Computed values

formula; symmetry; case; theory; V/N [A^3/atom]; measured
Cu2AgSbTe4; I-42m; -; PET-MAD-S 1.6 (machine-learned potential); 30; -
ZnCuBa4; P4/mmm; -; vdW-DF-cx; 39; -
WMoNaCs3O8; P3m1; -0.5% (0001) biaxial strain; DFT (r2SCAN); 20; -
PbSn2Ca3Se6; C2/m; -; PET-MAD-S 1.6 (machine-learned potential); 27; -
Rh2FeTi3; P4/mmm; -; r2SCAN+rVV10; 14; -
Ca4Po3Te; Pm-3m; +2.4% (001) biaxial strain; PET-MAD-S 1.6 (machine-learned potential); 35; -
SnZnCu2SeSTe2; Cm; -; DFT (r2SCAN); 25; -
Ti2ZrMoN4; P-6m2; -; DFT (r2SCAN); 10; -
Ga7MgSr2; C222; -; DFT (r2SCAN); 21; -
WGe; P213; -4.5% uniaxial deformation along [111]; DFT (r2SCAN); 15; -
Pb4GeTe5; Immm; -; DFT (PBEsol); 32; -
LaSiAl3; I4mm; -; hybrid DFT (HSE06); 20; -
Zn3AsClI2; Pm; -; DFT (LDA); 27; -
Co2RuFeZr2Sc2; I4mm; -1.2% (001) biaxial strain; PET-OMat-S (machine-learned potential); 16; -
1T-tantalum ditelluride; P-3m1; -; r2SCAN+D3(BJ); 27; TaTe2 (C2/m): volume = 26.32 Å³/atom (diffraction)
Cs2K2BeAs2; R-3m; -; DFT (r2SCAN); 39; -
Bi4Pd4Zr3; I-42m; -; DFT (LDA); 23; -
AlPt3; Fm-3m; -; optPBE-vdW; 16; -
AlCd4; Immm; -; optPBE-vdW; 22; -
AuGeTe4; C2/m; +2.4% (010) biaxial strain; DFT (PBEsol); 27; -
YHBr2; P63/mmc; +2.4% biaxial strain in the (0001) plane; rVV10; 23; -
MgGa2; P-62m; -; DFT (r2SCAN); 19; MgGa2 (P63/mmc): volume = 19.01 Å³/atom (diffraction)
SiBr2Cl; C2/m; under 2 GPa; rVV10; 28; -
AgLi2PS4; I-42m; -; optB86b-vdW; 20; -
silica; I-42d; -; GAM; 15; SiO2 (P3221): volume = 12.57 Å³/atom (diffraction)
Ga2BP3; Cmc21; -0.75% uniaxial strain along [010]; DFT (r2SCAN); 17; -
Cd2HgSTe2; Imm2; -; HISS; 31; -
B11 AgTi; P4/nmm; -; DFT (PBEsol); 17; AgTi (P4/mmm): volume = 17.17 Å³/atom (diffraction)
bismuth oxyselenide; I4/mmm; -; DFT (PBEsol); 18; volume = 18.49 Å³/atom (diffraction)
K2Cd2OSe2; C2/m; -; DFT (LDA); 24; -
Cs2SrF4; I4/mmm; -1% biaxial strain in the (001) plane; PET-OMAD-S+D3(BJ) (machine-learned potential); 22; -
wurtz-stannite CdCu2SiSe4; -; -; DFT (PBEsol); 22; -